PBE+D3 gives a sheet of monoclinic InSe (space group C2/m) (2 layers) an electron affinity of 3.90 eV. Experimentally, InSe (layered, R3m) has an electron affinity of 4.45 eV (few layers).

DFT (PBEsol) gives SnGe3O8 (space group Immm) a formation energy of -1.73 eV/atom.

DFT (PBEsol) predicts that a Pt2Al3(10-10) slab (space group P-3m1, trigonal) (t_film = 10.9 Å) has a work function of 4.79 eV.

DFT (PBE) gives a sheet of WVSe2S2 (remark: doubtful: it includes the strain energy of another functional's geometry) an energy of mixing from WVS4 and WVSe4 as such sheets of -3.318 meV/atom.

SevenNet-0 (machine-learned potential) gives zircon-type LaPO4 a formation energy of -3.07 eV/atom. Experiment gives LaPO4 (P21/c) a formation enthalpy of -1994 kJ/mol (powder, 298 K, oxide melt solution calorimetry).

DFT (r2SCAN) predicts that the (110) surface of MgCdS2 (space group P4/mmm) (15.9 Å film) (remark: doubtful: it includes the strain energy of another functional's geometry) has a surface energy of 0.39 J/m2.

DFT (PBEsol) predicts that a neutral O vacancy (next to 1 Hf and 2 Ti) in HfTi2GeO8 (space group C222) (36-atom cell) has a mean outward shift of the defect site's first shell of neighbours of 0.069 Å and a largest shift of a host atom of 0.105 Å.

DFT (PBE) gives the (110) surface of ScCoSn (space group Fmmm) (9.1 Å film) a density of states within about 0.2 eV of the Fermi level of 0.817 states/eV per atom.

SevenNet-l3i5+D3(BJ) (machine-learned potential) gives ScTaO4 (space group I-4m2, tetragonal) a lowest optical phonon at the zone centre (negative if imaginary) of 113.3 cm⁻¹.

r2SCAN+rVV10 predicts that a neutral N vacancy (site 1 of 2) in orthorhombic MgSiN2 (space group Pna21) (32-atom cell) has a net spin moment of the cell of 1 μB and a largest spin moment on one atom of 0.154 μB.

WC predicts that an orthorhombic ZnSb(010) slab (t_film = 11.5 Å) (remark: doubtful: it includes the strain energy of another functional's geometry) has a surface energy of 0.49 J/m2.

LAK gives the (110) surface of rock-salt LiCl (space group Fm-3m) (8.9 Å film) (remark: doubtful: it includes the strain energy of another functional's geometry) a surface energy of 0.44 J/m2.